DFT results

At the r2SCAN level, BeCdGe<sub>2</sub>P<sub>4</sub> in I-4, no. 82 shows a ρ of 4.077 g/cm3, an average nearest-neighbor distance of 2.285 Å, a lattice constant a of 5.444 Å, a length of lattice vector c of 10.74 Å, a Cd–neighbour distance averaged over the 4 closest atoms of 2.505 Å and a Be–neighbour distance averaged over the 4 closest atoms of 2.219 Å. At the PET-MAD-S 1.6 (machine-learned potential) level, RbCd<sub>5</sub> in P6/mmm, no. 191 shows a volume per atom of 26.9 Å³ per atom. According to PBEsol, RbGaC<sub>2</sub>O<sub>6</sub> in R-3, no. 148 has a conduction-band effective mass of 1.11 mₑ. At the PET-OMat-S (machine-learned potential) level, RhCu<sub>3</sub> in Cmmm, no. 65 shows a volume per atom of 12.5 Å³ per atom. At the r2SCAN level, VIr<sub>2</sub>Zn in P4/mmm, no. 123 (under biaxial strain of +1% in the (001) plane) (remark: without LO-TO splitting) shows an ω<sub>max</sub>(Γ) of 297 cm^-1. At the PET-OMat-S (machine-learned potential) level, SrCaRh2Ge2 in P4mm shows a formation energy from the elements of -0.71 eV per atom. According to r2SCAN, Mo<sub>3</sub>WO<sub>12</sub> in P1, no. 1 (under biaxial strain of +3% in the (001) plane) has a lattice constant a of 5.297 Å, a lattice parameter b of 5.434 Å, a length of lattice vector c of 7.488 Å, a ρ of 5.114 g/cm3, an average nearest-neighbor distance of 1.761 Å and a minimum distance from W to its nearest neighbors of 1.773 Å. At the PBEsol+DMFT level, Nb<sub>2</sub>WZn in P4/mmm, no. 123 shows a maximum long-time d-shell magnetic moment in the paramagnetic phase of 0.044 μB, an instantaneous d-shell moment (maximum over sites) of 1.751 μB and a mass enhancement factor of 1.067. According to PBE0, In<sub>5</sub>P<sub>3</sub>As<sub>2</sub> in I-4m2, no. 119 has a calculated minimum direct energy gap of 1.358 eV. When In5P3As2 (alloy, F-43m) is measured, the band gap is 0.93 eV (film, 4 K, photoluminescence). At the r2SCAN+D3(BJ) level, Sr<sub>2</sub>CdH<sub>6</sub> in Fm-3m, no. 225 shows a conduction-band effective mass of 0.46 mₑ. At the PBEsol level, FeMn<sub>3</sub>Al<sub>2</sub> in P4/mmm, no. 123 shows a D(E) averaged from about 0.4 eV below to about 0.4 eV above E<sub>F</sub> of 1.084 states/eV per atom, a maximum zone-centre phonon frequency ω<sub>max</sub> of the modelled cell of 373.3 cm^-1 and a maximum local spin moment of 2.076 μB. At the EAM (force field) level, Fe<sub>3</sub>MoAl<sub>2</sub> in P3m1, no. 156 shows an incompressibility of 126 GPa. At the r2SCAN level, Ca<sub>3</sub>AsF<sub>3</sub> in P2<sub>1</sub>/m, no. 11 (remark: doubtful) shows a relative permittivity ε<sub>r</sub> (electronic contribution, averaged over directions) of 3.912 and a n<sub>avg</sub> (long-wavelength limit, mean over directions) of 1.978. At the vdW-DF-cx level, B-type lutetium oxide shows a calculated E<sub>g</sub> of 3.95 eV. In experiments on Lu2O3 (cubic, Ia-3), the band gap is 5.8 eV. At the r2SCAN level, Ca2Rh6GaSnGe2 in P-6m2 shows a D(E) averaged from about 0.4 eV below to about 0.4 eV above E<sub>F</sub> of 0.448 states/eV per atom and a maximum zone-centre phonon frequency ω<sub>max</sub> of the modelled cell of 325.3 cm^-1. According to LDA, PdZr<sub>2</sub> in I4/mcm, no. 140 has a D(E) averaged from about 0.2 eV below to about 0.2 eV above E<sub>F</sub> of 1.223 states/eV per atom. At the r2SCAN level, PtIrSi in P4/nmm, no. 129 shows a formation energy from the elements of -0.50 eV per atom. At the LDA (VWN) level, VAu<sub>4</sub> in I4/mmm, no. 139 (under biaxial strain of -1.5% in the (001) plane) shows a D(E) averaged from about 0.2 eV below to about 0.2 eV above E<sub>F</sub> of 0.624 states/eV per atom. According to PBEsol, Ba<sub>2</sub>NiSi<sub>3</sub> in Pmm2, no. 25 has a volume per atom of 23.8 Å³ per atom. According to HSE06+D3, HfZr2SSe5 in Cm has a calculated E<sub>g</sub> of 1.16 eV. At the PBEsol level, Pt<sub>4</sub>AgTiCu<sub>4</sub> in Pmmm, no. 47 (at a pressure of 5 GPa) shows a minimum optical phonon frequency ω<sub>min</sub> at the Γ point (imaginary modes negative) of 46.64 cm^-1. At the MACE-MPA-0 (machine-learned potential) level, BaCa<sub>2</sub>O<sub>3</sub> in Immm, no. 71 shows a volume per atom of 17.5 Å³ per atom. According to PBEsol, Ca<sub>2</sub>AuAs in R3m, no. 160 (using the Ba<sub>2</sub>AuAs cell parameters) (remark: without LO-TO splitting) has an ω<sub>max</sub>(Γ) of 185 cm^-1. At the r2SCAN level, cobalt(II) selenide in P6<sub>3</sub>/mmc, no. 194 (remark: doubtful) shows a Fermi-surface average of v<sub>F</sub> of 3.303 10⁵ m/s.